Simulation summary

compound, symmetry, case, expt., functional, remark, result
MgGeSbAsO8, "Cm, #8", -, -, optB88-vdW, -, electron effective mass 0.32 m_0
Ca2Au, "Cmce, #64", +0.5% uniaxial deformation along [100], -, DFT (r2SCAN), -, calculated Eg 0.00 eV
Mg7S2Se3Te2, "R3m, #160", ε_biax = +2% in the (0001) plane, -, DFT (r2SCAN), without LO-TO splitting, top zone-centre optical mode 384 1/cm
Pb2CdSn2S5, R-3m, "+1.5% biaxial strain in the (0001) plane, other dimensions held", -, hybrid DFT (HSE06), -, calculated Eg 0.74 eV
HgNO2, P21/c, at 6 GPa, -, rVV10, -, volume 13.4 Å³/atom
Sc3NiAl4, Im-3m, -, -, DFT (PBEsol), -, volumetric mass density 3.625 g/cm^3; average nearest-neighbor distance ⟨dNN⟩ 2.820 Å; lattice constant a 6.513 Å; average bond length from Sc to its 8 closest atoms 2.820 Å; average bond length from Ni to its 8 closest atoms 2.820 Å
SnGe5Pb2, "R3m, #160", -, -, WC, -, volume 28.8 Å³/atom
AlBP2, "P-4m2, #115", pressure: 8 GPa, -, PBEsol on HSE06 bands+SOC, -, "hole mobility at 300 K averaged over x, y and z 522.0 cm² V⁻¹ s⁻¹; hole drift mobility μp (⊥ c, T = 300 K) 525.4 cm² V⁻¹ s⁻¹"
NaGaGeSeS3, "P1, #1", -, -, DFT (PBEsol), -, electron effective mass 0.39 m_0
CaAuAl, P-62m, -, -, DFT (PBEsol), -, resistivity ρ at 300 K 19.6 μΩ·cm
CsRbH2S2, "Pm, #6", -, -, HSE06+BSE, -, Eb^exc of the direct-exciton ground state 1.205 eV; optical gap (lowest bright exciton) 3.058 eV; RI at 589 nm (incl. excitons) 1.901
Y2Se2Te, "P-3m1, #164", -, -, DFT (PBEsol), -, volume 27.8 Å³/atom
BaCdCO3F2, P63/m, -, -, r2SCAN+D4, without LO-TO splitting, top zone-centre optical mode 1462 1/cm
Ba5Ta4O15, P-3m1, -1.6% uniaxial strain along [1-100], "unstrained Ba5Ta4O15 (P-3m1): a = 5.789, c = 11.82 Å (298 K, diffraction)", hybrid DFT (HSE06), -, lattice constant a 5.728 Å; cell length c 11.91 Å; volumetric mass density 8.014 g/cm^3; average nearest-neighbor distance ⟨dNN⟩ 2.083 Å; shortest Ta–X distance (X in the first shell) 1.844 Å; longest center-to-vertex distance in the Ta coordination polyhedron 2.077 Å
NaInSnF6, "P312, #149", -, -, r2SCAN0+SOC, -, calculated Eg 4.97 eV
Ba3SrAu4Sn2, "C2, #5", -, -, DFT (r2SCAN), -, DOS within ~0.4 eV of EF 0.343 states/eV per atom; highest zone-center phonon frequency of the computed cell 117.0 1/cm; Ba2Au2Sn–Sr2Au2Sn mixing energy (Immm endmembers as reference) 6.468 meV per atom
Sc2InAlN4, "P4mm, #99", ε_biax = +1.5% in the (001) plane, -, hybrid DFT (HSE06), -, volume 11.2 Å³/atom
Ir2Zn3, "P-3m1, #164", -, -, BEEF-vdW, without LO-TO splitting, top zone-centre optical mode 248 1/cm
Cu2InGaSe4, "I-42m, #121", -, -, WC, doubtful: it includes the strain energy of another functional's geometry, E_form -0.42 eV atom⁻¹
cotunnite HfO2, Pnma, "+2.4% biaxial strain in the (001) plane, other dimensions held", "unstrained HfO2 (monoclinic, P21/c): smallest direct gap 5.61 eV (powder, 300 K, diffuse reflectance)", hybrid DFT (HSE06), -, "calculated smallest direct gap 5.039 eV; energy relative to the unstrained structure 19.28 meV per atom; average in-plane normal stress (+ tensile, − compressive) 12.21 GPa"
MgHf4Zn, "P4/mmm, #123", -, -, vdW-DF2, -, DOS within ~0.4 eV of EF 0.829 states/eV per atom
SrAgBi, "Cmc21, #36", -, SrAgBi (P63/mmc): volume 29.10 Å³/atom (diffraction), DFT (r2SCAN), -, volume 30.2 Å³/atom
Mn3Si, P4/mmm, -, -, DFT-LDA, -, DOS within ~0.4 eV of EF 1.245 states/eV per atom
MgMoRh2, "P4/mmm, #123", -, -, WC, doubtful, mean carrier speed at the Fermi energy 4.918 10⁵ m/s